Task: estimate the DFT-LDA result for yavapaiite-type BaMoP2O8 (-1% uniaxial strain along [001]).
Answer: net magnetic moment 0.17 μB per atom

Task: estimate the DFT (r2SCAN) result for ThCr2Si2-type LaPd2As2 (remark: doubtful: it includes the strain energy of another functional's geometry).
Answer: formation energy -0.99 eV per atom

Task: estimate the DFT (PBE) result for In3GaSbAs3 (Pm).
Answer: shortest distance from As to its first shell of neighbours 2.538 Å and longest distance from As to its first shell of neighbours 2.749 Å

When BaSrTi2O6 (alloy, Pm-3m) is measured, the smallest direct gap is 3.96 eV (film, optical transmittance).
Task: estimate the r2SCANh result for BaSrTi2O6 (R3m) (-2% biaxial strain in the (0001) plane).
Answer: calculated smallest direct gap 3.200 eV

Task: estimate the SevenNet-l3i5 (machine-learned potential) result for MgSn3O4 (Cm).
Answer: formation energy -1.53 eV per atom

Measurements on unstrained In2O3 (corundum type, R-3c) find a band gap of 3.0 eV (approximate).
Q: What does PBE0@PBE give for corundum-type indium oxide (-1% biaxial strain in the (0001) plane)?
A: The calculated band gap is 3.17 eV.

Q: What does optB88-vdW give for TiCl4 (titanium tetrachloride) (P2/c) (on the lattice of ZrCl4) (remark: doubtful)?
A: The mean electron effective mass is 5.00 electron masses.

Task: estimate the DFT (PBEsol) result for HfPtS4 (P2/m) (+0.8% biaxial strain in the (001) plane).
Answer: calculated smallest direct gap 0.852 eV

Task: estimate the SevenNet-l3i5 (machine-learned potential) result for Ru3Sb (Pm-3m) (remark: without LO-TO splitting).
Answer: highest zone-center phonon frequency 190 cm⁻¹

Q: What does DFT (PBEsol) give for ordered GaAs0.75Sb0.25 (Pmm2)?
A: The volume is 24.1 Å³ per atom.

Task: estimate the PET-OMat-S (machine-learned potential) result for L10 CoNi (P4/mmm).
Answer: bulk modulus 193 GPa

Q: What does DFT (PBEsol) give for WReO6 (P4cc) (at 2.5 GPa) (remark: doubtful)?
A: The density of states within about 0.4 eV of the Fermi level is 0.162 states/eV per atom.